Computed values

AuCu3Sn4 (C2/m, monoclinic) / GGA-PBE / lattice constant a: 12.74 angstrom / b lattice parameter: 4.268 angstrom / c: 7.361 angstrom / ρ: 8.748 g cm⁻³ / ⟨dNN⟩: 2.640 angstrom / β (conventional cell): 125.1 deg
SrLaGaO4 (I4mm) / GGA-PBEsol / lattice constant a: 3.840 angstrom / c: 12.48 angstrom / ρ: 6.500 g cm⁻³ / ⟨dNN⟩: 2.103 angstrom / d_min(La–first shell): 2.360 angstrom / longest La–neighbour distance in the first coordination sphere: 2.732 angstrom; vs experiment: SrLaGaO4 (K2NiF4 type, I4/mmm): density 6.388 g/cm³
Mo3CrN4 (C2/m, monoclinic) / GGA-PBEsol / lattice constant a: 4.860 angstrom / b lattice parameter: 2.802 angstrom / c: 10.99 angstrom / ρ: 8.782 g cm⁻³ / ⟨dNN⟩: 2.108 angstrom / β (conventional cell): 90.00 deg
ordered InP0.5As0.5 (Pm, monoclinic), -0.5% biaxial strain parallel to (001) / GGA-PBEsol / lattice constant a: 7.290 angstrom / b lattice parameter: 4.209 angstrom / c: 10.40 angstrom / ρ: 5.238 g cm⁻³ / ⟨dNN⟩: 2.569 angstrom / d_min(In–first shell): 2.546 angstrom
LiInO2 (R-3m), -1.5% uniaxial strain along [0001] / GGA-PBEsol / lattice constant a: 3.182 angstrom / c: 14.73 angstrom / ρ: 5.929 g cm⁻³ / ⟨dNN⟩: 2.201 angstrom / d_min(Li–first shell): 2.227 angstrom / longest Li–neighbour distance in the first coordination sphere: 2.227 angstrom
Sr2TiNbO6 (P4/mmm) / GGA-PBE / lattice constant a: 4.007 angstrom / c: 8.004 angstrom / ρ: 5.324 g cm⁻³ / ⟨dNN⟩: 2.147 angstrom
ordered Hf0.5Zr0.5O2 (P-4m2, tetragonal), pressure: 4 GPa / GGA-PBEsol / lattice constant a: 3.551 angstrom / c: 5.107 angstrom / ρ: 8.606 g cm⁻³ / ⟨dNN⟩: 2.066 angstrom / d_min(O–first shell): 2.060 angstrom / longest O–neighbour distance in the first coordination sphere: 2.072 angstrom
LiNbO3 (C2/m) / GGA-PBEsol / lattice constant a: 5.026 angstrom / b lattice parameter: 9.630 angstrom / c: 5.050 angstrom / ρ: 4.102 g cm⁻³ / ⟨dNN⟩: 1.967 angstrom / β (conventional cell): 101.7 deg; vs experiment: LiNbO3 (ilmenite, R3c): density 4.628 g/cm³ (single crystal)
GaAl2P3 (Imm2, orthorhombic) / GGA-PBE / lattice constant a: 3.894 angstrom / b lattice parameter: 11.68 angstrom / c: 5.504 angstrom / ρ: 2.873 g cm⁻³ / ⟨dNN⟩: 2.383 angstrom
LiCoOSe (R3m, rhombohedral), pressure: 3 GPa / GGA-PBEsol / lattice constant a: 3.122 angstrom / c: 16.65 angstrom / ρ: 5.700 g cm⁻³ / ⟨dNN⟩: 2.065 angstrom / d_min(Co–first shell): 2.116 angstrom / longest Co–neighbour distance in the first coordination sphere: 2.228 angstrom
orthorhombic yttrium chromite, -2% biaxial strain parallel to (100) / r²SCAN (remark: not the ground state) / lattice constant a: 5.647 angstrom / b lattice parameter: 7.401 angstrom / c: 5.141 angstrom / ρ: 5.839 g cm⁻³ / ⟨dNN⟩: 2.017 angstrom / d_min(Y–first shell): 2.209 angstrom; vs experiment: YCrO3 (Pnma): a = 5.522, b = 7.534, c = 5.242 Å (290 K, joint Rietveld refinement of X-ray and neutron powder diffraction, on the paper's own axes); unstrained YCrO3 (Pnma): density 5780 kg/m³
In2GaAsSb2 (P3m1) / GGA-PBEsol / lattice constant a: 4.414 angstrom / c: 10.84 angstrom / ρ: 5.608 g cm⁻³ / ⟨dNN⟩: 2.652 angstrom
ordered Ba0.5Sr0.5RuO3 (P4/mmm, tetragonal), -1% uniaxial strain parallel to [110] / GGA-PBE / lattice constant a: 3.994 angstrom / c: 8.021 angstrom / ρ: 6.788 g cm⁻³ / ⟨dNN⟩: 2.154 angstrom / d_min(O–first shell): 1.981 angstrom / longest O–neighbour distance in the first coordination sphere: 2.029 angstrom
CuS (P42/mmc), +1.5% uniaxial strain along [110] / r²SCAN / lattice constant a: 3.444 angstrom / c: 6.017 angstrom / ρ: 4.451 g cm⁻³ / ⟨dNN⟩: 2.286 angstrom / d_min(S–first shell): 2.286 angstrom / longest S–neighbour distance in the first coordination sphere: 2.286 angstrom; vs experiment: unstrained CuS (hexagonal, P63/mmc): density 4.6 g/cm³ (298 K)
Ta3Si5 (P4/mmm, tetragonal), pressure: 5 GPa / r²SCAN / lattice constant a: 3.977 angstrom / c: 7.341 angstrom / ρ: 9.772 g cm⁻³ / ⟨dNN⟩: 2.695 angstrom / d_min(Ta–first shell): 2.683 angstrom / longest Ta–neighbour distance in the first coordination sphere: 2.812 angstrom
TaNBr (P-3m1, trigonal) / PBE+D3(BJ) / lattice constant a: 3.207 angstrom / c: 23.36 angstrom / ρ: 8.773 g cm⁻³ / ⟨dNN⟩: 2.333 angstrom
TiWO5 (I4mm, tetragonal) / GGA-PBE / lattice constant a: 5.163 angstrom / c: 9.282 angstrom / ρ: 4.184 g cm⁻³ / ⟨dNN⟩: 1.856 angstrom
Zn3Ge3P4F4 (Imm2, orthorhombic) / GGA-PBE / lattice constant a: 7.596 angstrom / b lattice parameter: 7.715 angstrom / c: 9.188 angstrom / ρ: 3.787 g cm⁻³ / ⟨dNN⟩: 2.130 angstrom / d_min(F–first shell): 2.039 angstrom
barium zincate (P3121, trigonal), +1.5% biaxial strain parallel to (0001) / GGA-PBE / lattice constant a: 6.059 angstrom / c: 6.726 angstrom / ρ: 5.468 g cm⁻³ / ⟨dNN⟩: 2.153 angstrom / d_min(Zn–first shell): 1.964 angstrom / longest Zn–neighbour distance in the first coordination sphere: 2.069 angstrom; vs experiment: unstrained BaZnO2 (P3121): a = 5.886, c = 6.734 Å (diffraction)
ordered Hf0.25Zr0.75O2 (P-4m2, tetragonal), +2.4% uniaxial strain parallel to [001] / GGA-PBE / lattice constant a: 3.608 angstrom / c: 10.80 angstrom / ρ: 6.849 g cm⁻³ / ⟨dNN⟩: 2.067 angstrom / d_min(O–first shell): 2.064 angstrom / longest O–neighbour distance in the first coordination sphere: 2.070 angstrom
LaLuAl2O6 (I-42m) / GGA-PBEsol / lattice constant a: 5.242 angstrom / c: 7.516 angstrom / ρ: 7.459 g cm⁻³ / ⟨dNN⟩: 1.987 angstrom
W2MoSi6 (C222), +0.75% uniaxial strain along [100] / GGA-PBEsol / lattice constant a: 4.614 angstrom / b lattice parameter: 7.935 angstrom / c: 6.584 angstrom / ρ: 8.710 g cm⁻³ / ⟨dNN⟩: 2.558 angstrom / d_min(Mo–first shell): 2.565 angstrom
GaAlNP (P3m1, trigonal), -2% uniaxial strain parallel to [11-20] / GGA-PBEsol / lattice constant a: 3.508 angstrom / c: 5.829 angstrom / ρ: 3.845 g cm⁻³ / ⟨dNN⟩: 2.027 angstrom / d_min(Ga–first shell): 2.075 angstrom / longest Ga–neighbour distance in the first coordination sphere: 2.336 angstrom
ceria (CeO2) (Fm-3m), +1.5% biaxial strain in the (111) plane / GGA-PBEsol / lattice constant a: 5.423 angstrom / ρ: 7.172 g cm⁻³ / ⟨dNN⟩: 2.305 angstrom / d_min(O–first shell): 2.305 angstrom / longest O–neighbour distance in the first coordination sphere: 2.363 angstrom / out-of-plane strain normal to (111): -1.620 %; vs experiment: unstrained CeO2 (Fm-3m): density 7.3 g/cm³ (approximate); unstrained CeO2 (fluorite, Fm-3m): a = 5.41 Å (X-ray diffraction)
Co2PtAl (Pmmm, orthorhombic), +0.8% biaxial strain parallel to (100) / GGA-PBEsol / lattice constant a: 2.642 angstrom / b lattice parameter: 3.625 angstrom / c: 5.172 angstrom / ρ: 11.40 g cm⁻³ / ⟨dNN⟩: 2.524 angstrom / d_min(Co–first shell): 2.475 angstrom
Al2NP (R3m, rhombohedral) / r²SCAN / lattice constant a: 3.458 angstrom / c: 17.35 angstrom / ρ: 2.743 g cm⁻³ / ⟨dNN⟩: 2.025 angstrom / d_min(P–first shell): 2.244 angstrom / longest P–neighbour distance in the first coordination sphere: 2.337 angstrom
Ta3AlC2 MAX phase, +2% biaxial strain parallel to (0001) / GGA-PBEsol / lattice constant a: 3.139 angstrom / c: 18.84 angstrom / ρ: 12.27 g cm⁻³ / ⟨dNN⟩: 2.303 angstrom / d_min(Al–first shell): 2.845 angstrom / longest Al–neighbour distance in the first coordination sphere: 3.139 angstrom; vs experiment: unstrained Ta3AlC2 (MAX phase, P63/mmc): a = 3.09, c = 19.15 Å; unstrained Ta3AlC2 (P63/mmc): density 12.2 g/cm³ (theoretical density from lattice parameters)
SnSi5C6 (P3m1, trigonal) / GGA-PBE / lattice constant a: 3.179 angstrom / c: 15.66 angstrom / ρ: 4.012 g cm⁻³ / ⟨dNN⟩: 1.904 angstrom
NaMn2InTe4 (I-42m, tetragonal), +4.5% uniaxial strain parallel to [110] / GGA-PBE / lattice constant a: 6.766 angstrom / c: 12.23 angstrom / ρ: 4.501 g cm⁻³ / ⟨dNN⟩: 2.790 angstrom / d_min(Na–first shell): 3.060 angstrom / longest Na–neighbour distance in the first coordination sphere: 3.063 angstrom
iron(III) sulfide (R-3c, rhombohedral), +0.8% biaxial strain parallel to (0001) / GGA-PBE / lattice constant a: 5.882 angstrom / c: 13.90 angstrom / ρ: 4.972 g cm⁻³ / ⟨dNN⟩: 2.261 angstrom / d_min(Fe–first shell): 2.261 angstrom / longest Fe–neighbour distance in the first coordination sphere: 2.262 angstrom; vs experiment: unstrained Fe2S3 (phase not stated): density 4.3 g/cm³ (given as specific gravity)
fcc ruthenium / GGA-PBE / lattice constant a: 3.809 angstrom / ρ: 12.14 g cm⁻³ / ⟨dNN⟩: 2.694 angstrom; vs experiment: Ru (hexagonal, P63/mmc): density 12.41 g/cm³ (293 K)
ordered GeS0.125Se0.875 (Pm, monoclinic), -2.4% uniaxial strain parallel to [010] / rev-vdW-DF2 / lattice constant a: 8.950 angstrom / b lattice parameter: 3.779 angstrom / c: 10.98 angstrom / ρ: 5.211 g cm⁻³ / ⟨dNN⟩: 2.560 angstrom / d_min(Se–first shell): 2.581 angstrom